DFT results

Ga4InN6Sc (P3m1, No. 156) / MACE-MPA-0 (machine-learned potential) / lowest zone-centre optic mode frequency (negative when imaginary) 44.81 cm^-1
Na3SbO4 (trisodium antimonate) (I-43m, No. 217) / MACE-MPA-0 (machine-learned potential) (remark: without LO-TO splitting) / highest optical phonon frequency at Γ 686 cm^-1
CoIr2RuSi8 (P2/m, No. 10), at a pressure of 2.5 GPa / PBE / cell length a 6.999 Å / unit-cell edge length b 3.857 Å / lattice parameter c 6.953 Å / mass density 7.284 g cm⁻³ / average distance from each atom to its closest neighbor 2.358 Å / ⟨d_NN⟩ (Ir site, 8-fold coordination) 2.464 Å
ScNbO4 (scandium orthoniobate) (P-4m2, No. 115) / GW (G0W0@PBE) / computed minimum vertical band gap 3.355 eV [lab value: ScNbO4 (monoclinic wolframite-type, P2/c): band gap 4.8 eV (powder, UV-vis diffuse reflectance)]
Ca2Ni6P5 (I4/mmm, No. 139), at a pressure of 6 GPa / r2SCAN / electronic density of states near the Fermi level (within about 0.4 eV) 0.511 states/eV per atom
tetragonal barium titanium oxide, ε_biax = +3% in the (100) plane, all other strains zero / rigid-ion Morse (force field) (remark: doubtful) / energy relative to the unstrained structure 23.25 meV atom⁻¹ / average in-plane stress (tensile positive) 8.926 GPa
Ge2SbScTe5 (P3m1, No. 156) / GLLB-SC / computed minimum vertical band gap 0.714 eV
GdNi10Y (Pmmm, No. 47) / PBE+U / cell length a 3.955 Å / unit-cell edge length b 4.881 Å / lattice parameter c 8.463 Å
AuNiSn8 (C222, No. 21), uniaxial strain ∥ [010]: -0.75% / PBEsol / largest Ni–ligand distance in the first coordination shell 2.698 Å / ⟨ε_⊥⟩ 0.183 %
ScInN2 (C2/m) / LDA / electron effective mass m* 0.44 m₀
ClIn2P (P-6m2, No. 187) / PBE (remark: doubtful: it includes the strain energy of another functional's geometry) / heat of formation -0.28 eV per atom
B6N5P (Cm, No. 8), (001) in-plane biaxial strain of -2.4% / PBE / cell length a 9.782 Å / unit-cell edge length b 2.601 Å / lattice parameter c 6.500 Å / mass density 3.464 g cm⁻³ / average distance from each atom to its closest neighbor 1.587 Å / minimum first-shell coordination distance d_min of P 1.786 Å
hexagonal close-packed osmium / SCAN / V/N 13.5 Å^3/atom [lab value: volume 13.98 Å³/atom (diffraction)]
BaMn6Ni2Al3 (P6/mmm) / PBE / cell length a 7.809 Å / lattice parameter c 3.895 Å
CsNaCrF6 (Imma) / r2SCAN / largest atomic spin magnetic moment 2.000 μB
MoSi4W (C2/m, No. 12), uniaxial strain ∥ [100]: +2% / PBEsol / V/N 13.5 Å^3/atom